Computed values

According to r2SCAN meta-GGA, intermetallic PtZn₃ (No. 194) has an E_form of -0.40 eV per atom. According to r2SCAN meta-GGA, Y2HfN3 (P-3m1) has a density of 8.20 g/cm^3, an energy above the convex hull of competing phases of 41 meV atom⁻¹, a cohesive energy (E_coh) of 6.77 eV per atom and an electronic density of states at the Fermi level N(E_F) of 0.16 per eV per atom. At the r2SCAN+D4 level, copper telluride (CuTe₂) (No. 166) shows an E_form of 0.05 eV per atom. At the DFT-LDA level, Pt₂SbTe₃ (No. 164) shows an E_form of -0.40 eV per atom. According to r2SCAN meta-GGA, the (1 0 0) face of gallium selenide (Ga₃Se₄) (No. 215) (remark: on (100), O next to Ga, H to Se) has a dissociation barrier of adsorbed H₂O (r2SCAN) of 1.15 eV, a r2SCAN H₂O(g) dissociative chemisorption barrier of 0.46 eV, an E_ads(dissociated H₂O, adjacent fragments, r2SCAN) of 0.40 eV and a DFT-r2SCAN transition-state energy for bond cleavage in H₂O of 0.46 eV. At the r2SCAN meta-GGA level, intermetallic Ti₂TcNi₂Ga (No. 164) shows an E_form of -0.56 eV per atom. According to HSE06 hybrid DFT, NaLiBaGeO₄ (No. 82) has an E_form of -2.18 eV per atom. At the r2SCAN meta-GGA level, hafnium nickel hydride (HfNiH₃) (No. 62) shows a theoretical E_gap of 0.00 eV. At the r2SCAN meta-GGA level, TiV2CrTc2 (Cmmm) (remark: the magnetic order is undecided) shows a magnetic moment of 0.20 μB/atom. According to HSE06 hybrid DFT, Cd3In3As2PSe3 (Cm) has a theoretical smallest direct gap of 0.93 eV and a bandgap calculated with spin–orbit coupling (SOC) of 0.82 eV. At the r2SCAN+rVV10 level, BaAg₂GeS₄ (No. 23) shows a density of 4.93 g/cm^3, an energy above the convex hull of competing phases of -33 meV atom⁻¹ and a cohesive energy (E_coh) of 4.05 eV per atom. Experimentally, BaAg2GeS4 (tetragonal, I-42m) has a density of 4.93 g/cm³ (calculated from X-ray cell). At the r2SCAN meta-GGA level, the (1 0 1) face of aluminum iridium oxide (AlIr₂O₆) (No. 136) shows a work function φ of 6.57 eV. According to r2SCAN meta-GGA, the (1 1 0) face of nickel gallium silicide (Ni₂GaSi₃) (No. 20) (ISPIN = 1) has a work function φ of 4.80 eV. At the r2SCAN meta-GGA level, tantalum iron silicide (Ta₂Fe₃Si) (No. 194) shows an average energy of a set of vacancies of 2.66 eV. According to r2SCANh, Ca₂TiSn(SO₄)₆ (No. 146) has a theoretical E_gap of 3.95 eV. At the revTPSS level, Ni₃GaGe₂Si₃ (No. 44) shows an E_form of -0.33 eV per atom. According to HSE06 hybrid DFT, CsBa₃(CN₂)(N₃)F₄ (No. 18) has a theoretical smallest direct gap of 4.19 eV. At the r2SCAN meta-GGA level, intermetallic Zr₃Ga (No. 51) shows a volume of 20.6 Å3/atom. At the the study of adsorption in HSE06+D4 (starting from r2SCAN+rVV10's structures) level, the (0 0 1) face of NaAgNi₂V₂O₈ (No. 2) (slab: large) shows a ΔE_ads(CO) at the HSE06-D4 level of -0.89 eV. At the r2SCAN meta-GGA level, tantalum thallium carbide (Ta₇Tl₂C₆) (No. 164) shows an E_form of -0.51 eV per atom. According to r2SCAN+U+rVV10, Cs2Lu2Ti3O10 (C2/c) has a bulk modulus B_0 of 77 GPa. According to r2SCAN meta-GGA, ordered Hg₀.₂₅Zn₀.₇₅Te (No. 121) has a magnetic moment of 0.00 μB/atom. At the r2SCAN+rVV10 level, BeGaAsTe (No. 24) shows a magnetic moment of 0.00 μB/atom. At the r2SCAN+rVV10 level, intermetallic NiAuBi₃ (No. 186) shows an elastic shear modulus of 15 GPa and an E of 42 GPa. According to r2SCAN meta-GGA, Zn₃(IO₆)(IO₃) (No. 146) has an E_form of -0.82 eV per atom. According to HSE06 hybrid DFT, indium tin selenide (In₂SnSe) (No. 122) has a theoretical smallest direct gap of 0.13 eV and a bandgap calculated with spin–orbit coupling (SOC) of 0.00 eV. According to r2SCAN meta-GGA, cesium strontium titanium oxide (Cs₂SrTi₂O₆) (No. 139) has a theoretical E_gap of 2.35 eV. At the HSE06 hybrid DFT level, lanthanum iridium oxide (La₃₁IrO₄₈) (No. 148) shows a theoretical E_gap of 2.93 eV. At the HSE06 hybrid DFT level, Ba₄Ce₄O₁₁(O₂) (No. 6) shows a theoretical smallest direct gap of 4.04 eV and a bandgap calculated with spin–orbit coupling (SOC) of 3.80 eV. At the a hybrid's calculation of manganese's light (HSE06 ΔSCF on r2SCAN+U's structure, scaled to measurement) level, Mg4HgS5 (R3m) shows a Mn²⁺ emission energy of 2.16 eV. According to r2SCAN meta-GGA, La2Mn3RhP4 (P-4m2) has a lowest antisite pair formation energy of -0.25 eV. According to r2SCAN+rVV10, Mg₇Hg₈TcSe₈S₈ (No. 160) has a volume of 25.7 Å3/atom.